Calculated properties

Calculations on alpha-Li3N (biaxially strained by -0.5% in the (0001) plane) with PBEsol yield a calculated band gap of 1.1 eV. When unstrained Li3N (P6/mmm) is measured, the band gap is 2.2 eV (300 K). With SCAN, we obtain for ordered MgSe0.4Te0.6 [No. 12] (+1.12% shear, axes [100] and [010]) a calculated band gap of 1.3 eV. Calculations on Gd2O2Se [No. 139] with PBEsol yield a calculated band gap of 1.9 eV. When Gd2O2Se (P-3m1) is measured, the optical gap is 3.6 eV (roughly, at an unstated temperature, on a powder). With HSE06, we obtain for SrHF [No. 216] (with the lattice vectors of BaHF) a calculated band gap of 5.7 eV.